Calculated properties

Q: What does PET-OMAD-S (machine-learned potential) give for Li₂AuGe (F-43m)?
A: The V/N is 14.5 Å3/atom.
In experiments on it, the volume is 14.68 Å³/atom (diffraction).

Task: estimate the DFT-r2SCAN result for ordered PdGe₀.₅Si₀.₅ (P2₁/m) (sheared by +4.5% between the [001] and [100] axes).
Answer: nearest-neighbor distance averaged over all atoms 2.472 Å, shortest center-to-vertex distance in the Pd coordination polyhedron 2.470 Å and longest Pd bond length in the first coordination shell 3.111 Å

Q: What does DFT-r2SCAN give for Li7Sn2 (Cmmm)?
A: The longest Sn bond length in the first coordination shell is 3.425 Å.

Q: What does DFT-r2SCAN give for GaZnInO₄ (R3m) (with the lattice vectors of GaCdInO₄) (remark: without LO-TO splitting)?
A: The highest phonon wavenumber at q = 0 (without LO–TO splitting) is 553 1/cm.

Q: What does DFT-r2SCAN give for In₂AlNAs₂ (Imm2)?
A: The density of electronic states g(E) within roughly 0.2 eV on either side of the Fermi level is 0.046 states/eV per atom.

Q: What does EAM (force field) give for NiCu₇ (Fm-3m) ((001) biaxial strain, ε = -1%)?
A: The E_strain is 1.010 meV per atom and the average of the two in-plane principal stresses (tension taken as positive) is -1.425 GPa.

Task: estimate the DFT-r2SCAN result for Ba₃HfTi₂O₉ (P-3m1).
Answer: electron effective mass 0.70 m₀

Q: What does DFT-PBEsol give for ordered Cd₀.₅Zn₀.₅SnO₃ (R3) ((0001) biaxial strain, ε = +0.5%)?
A: The E_strain is 0.514 meV per atom and the average of the two in-plane principal stresses (tension taken as positive) is 1.582 GPa.

Task: estimate the DFT-PBEsol result for RuTaO₄ (P2₁/c).
Answer: computed energy gap 0.00 eV

Task: estimate the PET-OMat-S (machine-learned potential) result for HfV₃Si₄ (Pm).
Answer: bulk modulus B_0 165 GPa

Q: What does SevenNet-0 (machine-learned potential) give for Re₂OsB₂ (P4/mbm)?
A: The V/N is 11.2 Å3/atom.

Task: estimate the DFT-PBEsol result for PtPdAuIn (Pmm2).
Answer: density of electronic states g(E) within roughly 0.2 eV on either side of the Fermi level 0.288 states/eV per atom and average v_F 8.297 10⁵ m/s